At the r2SCAN+rVV10 level, K16Si7CSe8S16 [Cm] shows a calculated density of 2.48 g/cm^3, a formation energy ΔE_cp relative to the most competing phases of 58 meV per atom and a cohesive energy of 3.79 eV atom⁻¹.
At the DFT-HSE06 level, Be8SnSi7As4P12 [P1] shows a calculated band gap with SOC of 1.56 eV, a calculated density of 3.14 g/cm^3 and a formation energy ΔE_cp relative to the most competing phases of 25 meV per atom.
At the DFT-r2SCAN level, the (103) Cu3Te2 surface [P4mm] shows a surface energy γ of 0.25 J/m2.
At the DFT-r2SCAN level, Ag3HfTe4 [P-43m] shows a magnetization M of 0.00 Bohr magnetons per atom.
At the DFT-HSE06 level, CdSbP [Pna21] shows a calculated bandgap of 1.06 eV.
According to DFT-r2SCAN, the (112) surface of Sr5Sn2N6 [C2/c] has a surface energy γ of 0.86 J/m2.
According to DFT-r2SCAN, W2B (ditungsten boride) [I4/mcm] has an atomic volume of 12.3 A^3/atom. Measurements on W2B (I4/mcm) find a volume of 12.26 Å³/atom (diffraction).
According to DFT-r2SCAN, the (021) Hf2Ni6Pt surface [C2/m] (spin polarization neglected) has a surface energy γ of 2.35 J/m2.
At the DFT-PBEsol level, Ti2In3 [P4/m] shows a formation energy from the elements of -0.17 eV atom⁻¹.
According to DFT-r2SCAN, Ni6AlTe2 [I4mm] has an atomic volume of 14.3 A^3/atom.
According to DFT-r2SCAN, a neutral Co vacancy in TiFeCoGe [F-43m] (Co-rich) has an E_form of 0.63 eV.
At the G0W0@r2SCAN level, SiTe (silicon monotelluride) [Cmc21] shows a calculated G0W0 band gap of 1.13 eV. In the lab, SiTe (amorphous) shows an optical gap of 1.24 eV (mobility edge to mobility edge transition, pump-probe reflectivity).